{"formula": "SmAlSF4", "sg": "Amm2", "xc": "r2SCAN+rVV10", "E_f [eV atom⁻¹]": -3.64}
{"formula": "Zn2O(CN2)", "sg": "C2/c", "xc": "r2SCAN+rVV10", "E_f [eV atom⁻¹]": -0.63}
{"formula": "(101) SmGdCrNiSi4 surface", "sg": "Pmmn", "xc": "DFT-r2SCAN", "work function [eV]": 3.03}
{"formula": "CuRu2O6", "sg": "Immm", "xc": "r2SCAN+U", "magnetic moment [μB per atom]": 0.00}
{"formula": "NdCuO3", "sg": "Pbcm", "xc": "r2SCAN+U", "atomic volume [Å3/atom]": 13.3}
{"formula": "YMn2SnSi", "sg": "I4mm", "xc": "DFT-r2SCAN", "compression modulus [GPa]": 77}
{"formula": "Zn2TcO4", "sg": "C2221", "xc": "DFT-r2SCAN", "ρ [g/cc]": 6.35, "energy relative to the most stable decomposition products [meV/atom]": 19, "cohesive energy Ec [eV atom⁻¹]": 4.57}
{"formula": "GaP3N6", "sg": "P21/c", "xc": "r2SCAN+rVV10", "atomic volume [Å3/atom]": 10.6}
{"formula": "Ni3PdP2", "sg": "P-62m", "xc": "DFT-r2SCAN", "shear modulus [GPa]": 37, "Young modulus [GPa]": 104}
{"formula": "Ca2ScS4", "sg": "Cmmm", "xc": "DFT-r2SCAN", "remark": "the magnetic order is undecided", "magnetic moment [μB per atom]": 0.08}
{"formula": "Ge3As6S", "sg": "P21/m", "xc": "r2SCAN+rVV10", "E_f [eV atom⁻¹]": -0.09}
{"formula": "AuAl2TiS5", "sg": "Pm", "xc": "r2SCAN+rVV10", "calculated band gap Eg [eV]": 0.00}
{"formula": "2H-NbSe2", "sg": "P63/mmc", "xc": "r2SCAN+rVV10", "atomic volume [Å3/atom]": 22.6, "measured": "volume 21.44 Å³/atom (diffraction)"}
{"formula": "LaAuSe", "sg": "Pnma", "xc": "r2SCAN+rVV10", "shear modulus [GPa]": 23, "Young modulus [GPa]": 62}
{"formula": "GeCF", "sg": "P-3m1", "xc": "r2SCAN+rVV10", "atomic volume [Å3/atom]": 12.8}
{"formula": "BeCoS2", "sg": "R3m", "xc": "DFT-r2SCAN", "ρ [g/cc]": 3.39, "energy relative to the most stable decomposition products [meV/atom]": 47, "cohesive energy Ec [eV atom⁻¹]": 4.43}
{"formula": "In2B3", "sg": "C2/m", "xc": "DFT-r2SCAN", "ρ [g/cc]": 5.47, "cohesive energy Ec [eV atom⁻¹]": 4.64, "DOS at EF [per eV per atom]": 0.15}
{"formula": "Rh3Si", "sg": "I-4", "xc": "DFT-r2SCAN", "atomic volume [Å3/atom]": 13.5}
{"formula": "Co3Bi", "sg": "P-1", "xc": "r2SCAN+rVV10", "E_f [eV atom⁻¹]": 0.04}
{"formula": "MAB phase manganese aluminium boride", "sg": "Cmmm", "xc": "DFT-r2SCAN", "atomic volume [Å3/atom]": 9.6, "measured": "volume 9.35 Å³/atom (diffraction)"}
{"formula": "Ti5Mn3C", "sg": "P4/mmm", "xc": "DFT-r2SCAN", "ρ [g/cc]": 5.69, "energy relative to the most stable decomposition products [meV/atom]": 24, "cohesive energy Ec [eV atom⁻¹]": 4.83, "DOS at EF [per eV per atom]": 0.69}
{"formula": "C28H26O2N8S16", "sg": "P-1", "xc": "HSE06+D3", "magnetic moment [μB per atom]": 0.00}
{"formula": "(111) L12-ordered Mn3Ir surface", "xc": "DFT-r2SCAN", "work function [eV]": 4.66}
{"formula": "(112) Fe2Pd3CuAl6 surface", "sg": "P4/mmm", "xc": "DFT-r2SCAN", "E_surf [J m-2]": 1.67}